compound, space group, case, functional, remark, result, experiment
rhombohedral Hf6O, "R-3, No. 148", "point defect V_O^{0}, 28-atom cell", PBEsol, -, density of states N(E) averaged over approximately EF ± 0.4 eV 0.680 states/eV per atom, -
Pb2SnSeTe2, P3m1, "(11-20) surface, 11.1 Å film", SCAN, doubtful: it includes the strain energy of another functional's geometry, surface energy γ 0.3 J/m2, -
tetragonal LaIr2GaGe (100) surface, "P4/nmm, No. 129", 12.6 Å film, r2SCAN, -, density of states N(E) averaged over approximately EF ± 0.2 eV 0.511 states/eV per atom, -
tetragonal BaMnIrAs2 (100) surface, "I-4m2, No. 119", 3.9 Å film, HSE06, not the ground state, density of states N(E) averaged over approximately EF ± 0.2 eV 0.145 states/eV per atom; largest local spin magnetic moment μ_spin 4.266 μB, -
ScNbB3, Cmcm, "neutral Nb vacancy, 50-atom cell", r2SCAN, -, density of states N(E) averaged over approximately EF ± 0.4 eV 0.291 states/eV per atom, -
tetragonal Zr2InGa2, "P4/mbm, No. 127", -, HSE06, -, density of states N(E) averaged over approximately EF ± 0.4 eV 0.357 states/eV per atom; Voigt–Reuss–Hill shear modulus 75.77 GPa; E_VRH 186.3 GPa; C11 189.9 GPa; C12 82.63 GPa; C13 76.56 GPa, -
orthorhombic SrSnZnSb2, "Cmc21, No. 36", -, PBEsol, -, average volume per atom 28 Å³/atom, -
FePd2Au, P4/mmm, -, r2SCAN, doubtful: it relaxed to a cell whose proportions differ from the given one's by over 8%, ΔHf -0.2 eV per atom, -
tetragonal BaMgAu2Ga, "I-4m2, No. 119", "point defect Mg_Au^{0}, 25-atom cell", optB88-vdW, -, density of states N(E) averaged over approximately EF ± 0.4 eV 0.537 states/eV per atom, -
rhombohedral Ca4IrO6, "R-3c, No. 167", "point defect Cd_Ir, 1 in 4", HSE06, doubtful: it includes the strain energy of another functional's geometry, ΔE_sub 1.8 eV, -
ilmenite-type zinc metagermanate, "R-3, No. 148", "point defect Cr_Ge, 1 in 8", PBEsol, -, calculated largest gap near EF 1.237 eV; calculated highest occupied to lowest unoccupied eigenvalue gap 0.000 eV, -
Ta2W3Mo2, -, "(10-11) thin film, about 11 Å thick (on the ordered crystal's own axes)", PBEsol, -, lattice parameter a 4.487 Å; lattice parameter b 13.12 Å; average nearest-neighbor distance ⟨dNN⟩ 2.643 Å; vertical height h between the lowest and highest atoms 10.43 Å, -
rhombohedral LaAgSeTe, "R-3m, No. 166", "point defect Se_i^{0}, 32-atom cell, from the pure elements", PBEsol, -, defect formation energy 0.5 eV, -
SrCuO2, Cmcm, "Mg substituting for Cu, 1 in 8", SG4, -, density of states N(E) averaged over approximately EF ± 0.4 eV 0.214 states/eV per atom, -
hexagonal Sc3Pt2Ag3, "P-62m, No. 189", -, MACE-MPA-0 (machine-learned potential), -, C44 34.54 GPa; ν (Hill average) 0.311; longitudinal acoustic velocity (polycrystalline average) 3.721 km s⁻¹; S-wave velocity of the polycrystalline material 1.947 km s⁻¹; Debye temperature (elastic) 241.2 K, -
hexagonal HfAuAl (11-20) surface, "P63/mmc, No. 194", 8.9 Å film, LDA, -, E_vac − EF 4.5 eV, -
tetragonal LaCuGa3 (100) surface, "I4mm, No. 107", 4.2 Å film, r2SCAN, -, surface energy γ 1.2 J/m2, -
monoclinic Rb2Cd2OSe2, "C2/m, No. 12", -, HSE06, -, minimum atomic pair distance r_min 2.111 Å, -
monoclinic Sc2PtSn (010) surface, "P21/m, No. 11", 6.6 Å film, r2SCAN, -, density of states N(E) averaged over approximately EF ± 0.2 eV 0.517 states/eV per atom, -
BaMgAu, P-6m2, "K substituting for Ba, 1 in 8", r2SCAN, -, density of states N(E) averaged over approximately EF ± 0.4 eV 0.688 states/eV per atom, -
CuSO4, -, sheet, r²SCAN+D3(BJ)-ATM, -, largest local spin magnetic moment μ_spin 0.670 μB, -
CuInCl4, I-4, -, PBEsol, doubtful, mean clamped-ion dielectric constant 3.688; long-wavelength index of refraction (isotropic average) 1.920, -
orthorhombic InAl3P2Sb2, "Cmm2, No. 35", -, r2SCAN, -, lattice parameter a 8.329 Å; lattice parameter b 8.392 Å; c 5.935 Å, -
GdAgCu4, F-43m, "Li substituting for Cu, 1 in 16", optPBE-vdW, doubtful: it includes the strain energy of another functional's geometry, ΔE_sub 0.0 eV, -
monoclinic LaTl2BiSe4, "P2/m, No. 10", "point defect Bi_Tl^{0} (site 1 of 2), 32-atom cell, from the pure elements", r2SCAN, -, defect formation energy 1.9 eV, -
Pd2Au8Al, C2/m, "(100) surface, 6.9 Å film", r2SCAN, -, surface energy γ 1.3 J/m2, -
tetragonal CrPt4PdP, "P4/mmm, No. 123", -, PBEsol+DMFT, -, largest long-lived d-shell local moment in the paramagnetic state 3.766 μB; maximum short-time (τ = 0) d-shell moment 3.954 μB, -
tetragonal Mg14InSn, "P4/mmm, No. 123", -, PBEsol, -, density of states N(E) averaged over approximately EF ± 0.4 eV 0.407 states/eV per atom, -
chalcopyrite AgAlS2, I-42d, "Ca substituting for Ag, 1 in 8", r²SCAN+rVV10, -, calculated largest gap near EF 2.398 eV; calculated highest occupied to lowest unoccupied eigenvalue gap 0.000 eV, "undoped AgAlS2 (I-42d): band gap 3.13 eV (single crystal, room-temperature gap)"
hexagonal Pt2BiSb, "P-6m2, No. 187", "point defect V_Pt^{0}, 32-atom cell, from the pure elements", PBEsol, -, defect formation energy 0.6 eV, -
Sc2BiS, R-3m, "Se substituting for S, 1 in 7", r²SCAN-L, -, density of states N(E) averaged over approximately EF ± 0.4 eV 0.513 states/eV per atom, -
rhombohedral CrAlF6 (11-20) surface, "R-3, No. 148", 12.4 Å film, HSE06, -, electron affinity (EA) 5.7 eV, -